Calculated properties

| compound | symmetry | lab value | theory | mean atomic volume [Å^3/atom] |
|---|---|---|---|---|
| AlTaO4 | P-4m2 | AlTaO4 (C2/m): volume 11.73 Å³/atom (diffraction) | CHGNet 0.3.0 (machine-learned potential) | 10.3 |